DFT results

Calculations on rutile SnO2 (space group P42/mnm) with AM05 yield a volume of 12.2 Å³ per atom. As measured, SnO2 (P42/mnm) has a volume of 11.92 Å³/atom (diffraction).
With PBEsol, we obtain for orthorhombic Sc2TaCo (space group Imm2, No. 44) ((010) in-plane biaxial strain of +2%) a volume of 18.1 Å³ per atom.
Calculations on Mg5Be2Se3Te4 (space group R3m) with HSE06 yield a volume of 27.1 Å³ per atom.
Calculations on tetragonal TiNbPd8 (space group P4/m, No. 83) (2 GPa) with r2SCAN yield a volume of 14.9 Å³ per atom.
With rVV10, we obtain for monoclinic C9H4BrN3S2 (space group P21/c, No. 14) a volume of 12.9 Å³ per atom. Measurements on C9H4BrN3S2 (P21/c) find a volume of 13.59 Å³/atom (293 K, diffraction).
Calculations on orthorhombic La3TiO4Cl5 (space group Pnma, No. 62) ((100) in-plane biaxial strain of -1%) with r2SCAN+D3(BJ) yield a volume of 19.0 Å³ per atom.
Calculations on cubic Cr3Ge (space group Pm-3n, No. 223) (uniaxially strained by -1% along [111]) with PBEsol yield a volume of 11.6 Å³ per atom.
With r2SCAN, we obtain for monoclinic Co2Sn3 (space group C2/m, No. 12) a volume of 18.8 Å³ per atom.
Calculations on rhombohedral TiRuCN (space group R3m, No. 160) with SevenNet-0 (machine-learned potential) yield a volume of 10.4 Å³ per atom.
With rMS-RPBEl, we obtain for monoclinic Ir4In3Sn3 (space group P2/m, No. 10) a volume of 19.4 Å³ per atom.
Calculations on alpha-Hf with r2SCAN yield a volume of 22.2 Å³ per atom. In the lab, Hf (P63/mmc) shows a volume of 22.38 Å³/atom (diffraction).
Calculations on monoclinic Ga2IBr (space group C2/m, No. 12) ((001) in-plane biaxial strain of -2.4%) with rev-vdW-DF2 yield a volume of 33.9 Å³ per atom.